[PET-OMat-S (machine-learned potential)] YFeSi in Pnma: average volume per atom = 16.7 Å³/atom
[PET-OMat-S (machine-learned potential)] CoPd5 in R32, no. 155: bulk modulus K = 156 GPa
[rev-vdW-DF2] TiS3 in P2_1/m, no. 11, +1.5% shear deformation between [010] and [001] (remark: doubtful: the gap is so narrow that the bands may be inverted): harmonic mean of the directional hole effective masses = 0.720 m0; vs measured: unstrained TiS3 (P21/m): hole mass 0.95 m_e (along b, nano-ARPES)
[AM05] NaCl-type HgS: formation energy = -0.22 eV/atom; vs measured: HgS (cinnabar, P3121): formation enthalpy -13.9 kcal/mol (298 K)
[MACE-MPA-0 (machine-learned potential)] Zr2AgAuCd4 in Amm2, no. 38 (remark: without LO-TO splitting): ω_max(Γ) = 167 1/cm
[MACE-MPA-0+D3(BJ) (machine-learned potential)] Bi4P2Se3 in P-3m1: G_Hill = 15.44 GPa, Young's modulus (Voigt–Reuss–Hill average) = 41.54 GPa, elastic tensor component C11 = 72.71 GPa, elastic tensor component C12 = 33.19 GPa, elastic tensor component C13 = 36.12 GPa, elastic tensor component C33 = 51.94 GPa
[HSE06+D3(BJ)] 2H-TaTe2 in P63/mmc: density of electronic states g(E) within roughly 0.2 eV on either side of the Fermi level = 0.739 states/eV per atom, energy relative to the 1T phase = -13.09 meV/atom
[PET-MAD-S 1.6 (machine-learned potential)] Li2SrAsP in I4mm, no. 107: formation energy = -1.03 eV/atom
[mBJ] InS in Pnnm, no. 58: optical absorption threshold at 10 per micron = 2.651 eV, spectral reflectance at 589 nm = 24.56 %, n(589 nm) = 2.965, n(193 nm) = 1.820, extinction coefficient k at 193 nm = 1.802
[mBEEF] Ca4Ni4Al in C2/m, no. 12 (remark: doubtful): density of electronic states g(E) within roughly 0.2 eV on either side of the Fermi level = 0.493 states/eV per atom
[GGA-PBEsol] Mg2Hg3ZnS6 in P3m1, no. 156, at 0.5 gigapascals: harmonic mean of the directional hole effective masses = 0.271 m0
[r²SCAN] Pb5MgSe3Te3 in P3m1, no. 156, ε_biax = -3% in the (11-20) plane: E_strain = 14.69 meV/atom, ⟨σ_∥⟩ (tension positive) = -2.695 GPa